formula, space group, system, experimental value, functional, remark, result
Sc3HfZn4 intermetallic, "P4/mmm, tetragonal", -, -, BLYP, -, volume 19.3 Å³ per atom
molybdenum chromium antimonide (MoCrSb4), "Cm, monoclinic", "+2.4% (001) biaxial strain, out-of-plane dimension fixed", -, DFT-PBEsol, -, calculated band gap 0.00 eV
In5P2As2Sb, R3m, -, -, PET-OMAD-S (machine-learned potential), -, lowest optical phonon at the zone centre (negative if imaginary) 29.22 cm⁻¹
CdHg5SSe5, "P3m1, trigonal", -, -, DFT (LDA), -, calculated band gap 0.00 eV
RhPdIn2 intermetallic, "Fm-3m, cubic", -, -, LAK, doubtful: it includes the strain energy of another functional's geometry, energy relative to the P4/mmm (form 1) structure 8.78 meV/atom
CdGa2O4 spinel, -, at 4 GPa, "CdGa2O4 (Fd-3m) at ambient pressure: band gap = 3.5 eV (powder, diffuse reflectance)", DFT-PBEsol, -, calculated smallest direct gap 1.923 eV
TiPd2 intermetallic, "I4/mmm, tetragonal", uniaxial [100] strain of +1.5%, -, DFT-r2SCAN, -, volume 15.2 Å³ per atom
MnCo3Ga2 intermetallic, "P-3m1, trigonal", at 6 GPa, -, OFR2, -, density of states within about 0.4 eV of the Fermi level 0.596 states/eV per atom; spin polarisation near the Fermi level 36.94 %; largest spin moment on one atom 2.914 μB
CrFeH, Pmma, +0.75% biaxial strain in the (100) plane, -, rVV10, -, density of states within about 0.2 eV of the Fermi level 0.789 states/eV per atom
barium mercury antimonide (BaHg4Sb2), "C2/m, monoclinic", -, -, MACE-MPA-0 (machine-learned potential), -, volume 30.9 Å³ per atom
Nb5W4 intermetallic, "I4/mmm, tetragonal", -1.5% biaxial strain parallel to (001), -, MACE-MPA-0 (machine-learned potential), -, "energy relative to the unstrained cell 12.01 meV/atom; mean in-plane stress, positive in tension -7.599 GPa"
calcium titanium oxide (Ca2Ti2O5), "P4/mmm, tetragonal", -, -, DFT-PBEsol, -, density of states within about 0.2 eV of the Fermi level 0.362 states/eV per atom
Ga3B3As4Sb2, "P3m1, trigonal", -2.4% biaxial strain parallel to (0001), -, GAM, -, volume 20.0 Å³ per atom
Ru2NiCu5 intermetallic, "C2/m, monoclinic", at 5 GPa, -, DFT-r2SCAN, -, density of states within about 0.2 eV of the Fermi level 0.787 states/eV per atom
wolframite-type ZnWO4, -, -, formation enthalpy = -1235 kJ/mol (298 K), DFT (LDA), doubtful: it includes the strain energy of another functional's geometry, formation energy -2.29 eV per atom
silver sodium indium sulfide (AgNaIn2S4), "I-42m, tetragonal", -, -, OFR2, -, volume 24.9 Å³ per atom